DFT results

Cd4HgSSe4 in R3m, rhombohedral, biaxially strained by +1.6% in the (0001) plane
functional: DD-r²SCANH
calculated band gap: 1.12 eV

C3Mg2N6Zn in C2/m, monoclinic
functional: r2SCAN
calculated band gap: 3.42 eV

AlAu2Cd in Cm, monoclinic
functional: HISS+SOC
calculated band gap: 0.00 eV

I5KNa4 in R-3m, rhombohedral
functional: HSE06
calculated band gap: 4.64 eV

cubic titanium trialuminide, +4.5% shear deformation between [110] and [001]
functional: HSEsol
calculated band gap: 0.00 eV
observed: unstrained TiAl3 (phase not stated): band gap = 0 eV (metallic, no gap)

antiperovskite CCo3Zn
functional: TASK
calculated band gap: 0.00 eV

GeIr2Sb in Pmc21, orthorhombic
functional: vdW-DF-cx
calculated band gap: 0.00 eV

CdHgS2 in P-4m2, tetragonal, under an applied pressure of 8 GPa
functional: r²SCANh
calculated band gap: 1.30 eV

YNbO4 (yttrium niobate) in P2/c, monoclinic
functional: DSH
calculated band gap: 5.93 eV
observed: YNbO4 (C2/c): band gap = 4.1 eV

Cu2Nb in I4/mmm, tetragonal, in the NbPt2 lattice
functional: vdW-DF
calculated band gap: 0.00 eV

Br3SrTl in R3c, rhombohedral
functional: HSE06
calculated band gap: 4.99 eV

BiInS3 in Pnma, orthorhombic
functional: DSH
calculated band gap: 2.55 eV
observed: BiInS3 (Pnma): band gap = 1.3 eV (film, 500 nm, optical absorption)

TiMnTe4 in P-3m1, at 1 GPa
functional: PBEsol+SOC
calculated band gap: 0.00 eV

SSeTe2Ti2 in P3m1, trigonal
functional: HSEsol
calculated band gap: 0.00 eV

Ga2SSe2 in Imm2, orthorhombic
functional: DD-PBE0
calculated band gap: 2.43 eV

HfZr2SSe5 in Cm
functional: B3PW91
calculated band gap: 1.56 eV

AsBa2 in Fm-3m, cubic
functional: HSEsol
calculated band gap: 0.00 eV

wurtzite indium phosphide in P63mc, hexagonal, -4.5% biaxial strain parallel to (10-10), zero out-of-plane strain
functional: evGW0@PBEsol
calculated band gap: 1.64 eV
observed: InP (P63mc): band gap = 1.42 eV (nanostructure, 300 K, photoluminescence)

KNO5Zr in C2/c, monoclinic
functional: HSE06
calculated band gap: 4.50 eV

PbCdSnS3 in P3m1
functional: HSE06
calculated band gap: 0.85 eV

CoSi2Zr2 in C2/m, monoclinic, uniaxial strain ε = -2% along [100]
functional: r2SCAN
calculated band gap: 0.00 eV

S3Sn2Te in C2/m, monoclinic
functional: r²SCAN+D3(BJ)
calculated band gap: 0.00 eV

CoW3 in Pm-3n, cubic, in the V3Co lattice
functional: LDA
calculated band gap: 0.00 eV

CdLi2S2SiTe2 in Fmm2, orthorhombic
functional: LDA
calculated band gap: 0.60 eV

C6Nb2Ta3Ti in P3m1, trigonal
functional: revTPSS
calculated band gap: 0.00 eV

Ba2CaO6Sr3 in C2/m, monoclinic
functional: vdW-DF-cx
calculated band gap: 2.35 eV

NbAuLi in Cmme, on the lattice of NbAuAg
functional: PBEsol
calculated band gap: 0.00 eV

GaIn3P3Sb in Pm, monoclinic
functional: HSE06
calculated band gap: 0.17 eV

MgCN2 (magnesium cyanamide) in P63/mmc, hexagonal, uniaxial strain ε = -3.6% along [1-100]
functional: WC
calculated band gap: 3.51 eV

Au3NbTe4 in P-43m, cubic
functional: r²SCAN50
calculated band gap: 3.51 eV

Li2NbO6P in R-3, rhombohedral
functional: HSE06
calculated band gap: 4.81 eV

Fe5Ga in Cmmm, orthorhombic, biaxially strained by +1.6% in the (001) plane
functional: r2SCAN
calculated band gap: 0.00 eV